1. WSi2 [P63/mmc]: HSE06+D3 average volume per atom 15 Å3/atom; vs lab value: WSi2 (I4/mmm): volume = 13.48 Å³/atom (diffraction)
2. Sr4BeAl7O3(BO3)8F [R3]: r2SCAN average volume per atom 14 Å3/atom